[r²SCAN (on a learned potential's structures, which DFT didn't relax again where its forces were small, with any size correction from that potential's own relaxations)] ScGaAl2O6 [#148], ion: Cu, by: interstitial, directions: 1: Cu interstitial migration barrier = 1.80 eV
[DFT (PBEsol)] Ce4H(NH2)3N4 [#1]: mass density = 5.74 g/cc
[VASP (PBEsol)] Si with 2×10¹³ cm⁻³ B at +0.315% strain: binding energy = 36.0 meV, root-mean-square radius = 2.96 nm, freeze-out temperature = 45.5 K
[r2SCAN meta-GGA] holmium oxychloride [#129]: formation enthalpy = -3.45 eV per atom; vs experiment: formation enthalpy = -996.3 kJ/mol (powder, average of published experimental values)
[r²SCAN+rVV10] cesium silver antimony chloride [#166]: V/N = 30.1 Å³ per atom; vs experiment: Cs2AgSbCl6 (Fm-3m): volume = 30.32 Å³/atom (213 K, diffraction)
[r²SCAN+rVV10] AcPd(111) surface [#63]: work function = 2.95 eV
[r2SCAN meta-GGA] Ca(PF6)F [P-1]: formation enthalpy = -3.30 eV per atom
[golden-rule ionisation rates on PBE orbitals with energies matched to HSE06] 0.6 µm of Al3InP4, doped to 1e15 cm⁻³: electron ionization threshold energy = 3.80 eV
[HSE (33% exact exchange)] Mg-doped cubic GaN (10^15 cm⁻³) grown at 800 °C with an anion share of 1: acceptor ionization energy = 0.351 eV
[DFT (PBE)] CsIrPb4(001) surface [#125], another cut: γ_surf = 0.25 J m-2
[r²SCAN+rVV10, against HSE06's band edges] cubic sodium selenoantimonate [#217], H_i: donor energy level below the bottom of the conduction band = 0.76 eV, deepest defect level measured from the nearest band edge = 0.76 eV
[Quantum ESPRESSO (PBE)] 10 um, 5E16/cm3 doped 3C-BN drift region: V_BD = 1020 V, electron drift speed at breakdown = 1.43 10⁷ cm/s, threshold energy for hole-initiated impact ionization = 6.37 eV
[VASP (PBEsol)] SnS-based alloy (SnSe fraction: 30%, dopant: Na, doping level: 10^18.4/cm³, growth temp.: 300 °C, anion share: 1) (remark: in holes, at the solubility limit): common logarithm of the doping limit per cubic centimetre = 20.16
[r2SCAN meta-GGA] ZrNiSb [#62]: V/N = 17.8 Å³ per atom
[r²SCAN+rVV10] vacancy-ordered double perovskite cesium hexachlorostannate(IV): mass density = 3.65 g/cc, E_compound − E_competing phases = -95 meV/atom, cohesive energy = 3.32 eV per atom
[VASP (PBEsol)] aluminum-doped 4H-SiC with a doping concentration of 10^20.5 cm⁻³, grown at 1725 °C, an anion share of 0.9 and a hydrogen pressure of 10^−1 bar (remark: hydrogen from H2 or its compound with the anion, whichever gives it the lower chemical potential; in holes, at the solubility limit): common logarithm of the doping limit per cubic centimetre = 19.90
[r²SCAN+rVV10] CdAl2SiSe6 [#5]: calculated VBM–CBM gap = 2.37 eV
[r2SCAN meta-GGA] barium borate [#97]: mass density = 3.27 g/cc, cohesive energy = 6.31 eV per atom; vs experiment: BaB2O4 (β, R3c): density = 3.85 g/cm³ (calculated from X-ray cell, X-ray diffraction)
[r2SCAN meta-GGA] TaVO4F2 [#4]: V/N = 13.8 Å³ per atom
[r2SCAN meta-GGA] Na3MoO4Cl [#129]: V/N = 16.4 Å³ per atom; vs experiment: volume = 16.66 Å³/atom (296 K, diffraction)
[HSE06 hybrid DFT] strontium thioaluminate [#87]: calculated smallest valence-to-conduction band separation at the same k-point = 4.69 eV
[r2SCAN meta-GGA] Be4Al5B11O28 [#1]: E_compound − E_competing phases = 42 meV/atom
[DFT (PBE)] auricupride (Cu3Au), (221) surface: γ_surf = 1.26 J m-2
[r²SCAN+rVV10] BiHgO2Cl [#166]: magnetic moment per atom = 0.00 μB per atom
[our DFT code (PBE)] TiC/AlN/GaN structure under +0% strain with a 13-monolayer AlN barrier and In in channel plane 2 (remark: planes in order from the GaN): sheet carrier concentration = 18.1 10¹²/cm², barrier height (mean) = 2.18 eV, smallest buckling amplitude among the nitride planes = 0.58 angstrom, electron gas depth = 3.85 angstrom, subband splitting energy = 0.814 eV
[r²SCAN+rVV10] KMgH2F [P4/mmm], (001) surface: γ_surf = 0.61 J m-2
[r2SCAN meta-GGA] Ca2TeS [#166]: V/N = 27.5 Å³ per atom
[HSE06+D3] Pb2Cu2Ge3O9 [P-1], no spin: formation enthalpy = -1.34 eV per atom
[r2SCAN meta-GGA] DyBeSi [P63/mmc], (10-12) surface: work function = 3.78 eV
[r2SCAN meta-GGA] Ba5NiPd3Cu [#186]: formation enthalpy = -0.34 eV per atom
[our DFT code (r²SCAN)] Ge, doped with 10^19 cm⁻³ Ga, grown at 900 °C (remark: in holes, at the solubility limit): common logarithm of the doping limit per cubic centimetre = 20.94
[VASP (PBE)] 2.5 nm HfO2 film on 0.7 nm SiO2 with a top electrode of TiC, 2 N in the oxygen atomic layer and 4 Ga in the contact layer: V_th = 0.230 V, decimal logarithm of the gate-oxide leakage current density = -6.74 A/cm², effective WF = 4.45 eV